Computed values

Within PBE, GdPt2Sn [P63/mmc] is found to have a bulk modulus K of 123 GPa.
LaIrAl4Si2 [P4/mmm] was studied in r2SCAN, where its bulk modulus K equals 110 GPa.
Within r²SCAN+U, Fe3Al2B3O12 [Ia-3d] is found to have a bulk modulus K of 248 GPa.
Within r2SCAN, Cu3Au2O6 [C2] is found to have a bulk modulus K of 105 GPa.
Lu3MgN [Pm-3m] was studied in r2SCAN, where its bulk modulus K equals 87 GPa.
Within r²SCAN+rVV10, Li2CrTi2OF14 [I41/a] is found to have a bulk modulus K of 25 GPa.
Within PBE, NaOH [Cmc21] is found to have a bulk modulus K of 27 GPa.
Within r2SCAN, ThIrAl [P-62m] is found to have a bulk modulus K of 138 GPa.
FeAl4(PO4)5 [P-1] was studied in r²SCAN+rVV10, where its bulk modulus K equals 19 GPa.
Cr3Ge [Pm-3n] was studied in PBE, where its bulk modulus K equals 231 GPa.
Within PBE, Pt2P [I4/mmm] is found to have a bulk modulus K of 187 GPa.
As measured, BaCa(CO3)2 (barytocalcite, monoclinic, P21/m) has a bulk modulus of 57 GPa (single crystal, 300 K, high-pressure single-crystal and powder XRD). Within r2SCAN, BaCa(CO3)2 [R-3] is found to have a bulk modulus K of 64 GPa.
RuSe2 [Pa-3] was studied in r2SCAN, where its bulk modulus K equals 149 GPa.
Within r2SCAN, HfRuPt2 [P4/mmm] is found to have a bulk modulus K of 256 GPa.
Measurements on CuCrO2 (R-3m) find a bulk modulus of 156.7 GPa (powder, high-pressure X-ray diffraction). Within r2SCAN, CuCrO2 [P63/mmc] is found to have a bulk modulus K of 173 GPa.
Within r2SCAN, MgCdTe2 [I-42d] is found to have a bulk modulus K of 39 GPa.
LiAlO2 [P41212] was studied in r2SCAN, where its bulk modulus K equals 101 GPa.
ThScAl [I4/mmm] was studied in r2SCAN, where its bulk modulus K equals 66 GPa.
Within r2SCAN, LiEuH3 [Pm-3m] is found to have a bulk modulus K of 49 GPa.
Ba3SnO [I4/mcm] was studied in r2SCAN, where its bulk modulus K equals 40 GPa.
KSc(CO3)2 [R-3] was studied in r2SCAN, where its bulk modulus K equals 52 GPa.
Within r2SCAN, LiBF4 [R3] is found to have a bulk modulus K of 8 GPa.
ordered EuI1.5Cl0.5 [Pmc21] was studied in r²SCAN+rVV10, where its bulk modulus K equals 32 GPa.
TiNbS2 [P-3m1] was studied in PBE, where its bulk modulus K equals 160 GPa.